Calculated properties

La2Ag3GaAl4 (P-4m2), neutral Al vacancy (site 3 of 3), 30-atom cell by SCAN+rVV10 -> N(E) within ~0.4 eV of E$_F$ 0.517 states/eV per atom
ordered In$_{0.5}$Ga$_{0.5}$P$_{0.5}$Sb$_{0.5}$ (I2$_1$2$_1$2$_1$), neutral Ga antisite on the In site, pure-element reservoirs, 32-atom supercell by DFT (r2SCAN) -> formation energy -0.1 eV
zirconium titanium tin selenide (Zr$_2$TiSn$_2$Se$_{10}$) (C2/m), neutral Ti antisite on the Zr site, 30-atom supercell by evGW@r2SCAN -> calculated maximum gap around the Fermi energy 0.905 eV, calculated ε(lowest unoccupied) − ε(highest occupied) 0.905 eV
ZnAl$_2$Se$_4$ (zinc aluminum selenide) (I4$_1$/amd), Ga substitutional on Al, 1 out of 8 by DFT-PBEsol -> calculated maximum gap around the Fermi energy 1.032 eV, calculated ε(lowest unoccupied) − ε(highest occupied) 1.032 eV; vs experiment: undoped ZnAl2Se4 (I-4): band gap = 3.52 eV (13 K, optical energy gap)
V (Im-3m), Sn substituting for V, 1 in 32 by DFT (r2SCAN) -> a 3.000 Å, avg. dopant–NN distance (8 neighbors) 2.731 Å, change in cell volume per atom 1.698 %
Sc-Mn-Cu compound Sc$_5$MnCu$_4$ (P4/mmm), (110) face, 4.5 Å thick film by r2SCAN+rVV10 -> surface formation energy 1.4 J/m2
ScAlN2 (P2/m), Si substituting for Al (site 2 of 2), 1 in 6 by r2SCAN+D3(BJ)-ATM -> calculated maximum gap around the Fermi energy 1.161 eV, calculated ε(lowest unoccupied) − ε(highest occupied) 0.000 eV
Co-Ni compound Co$_2$Ni$_7$ (P$\bar{3}$1m), (11$\bar{2}$0) face, 8.5 Å thick film by DFT (r2SCAN) -> net magnetic moment μ 1.0 μ_B/atom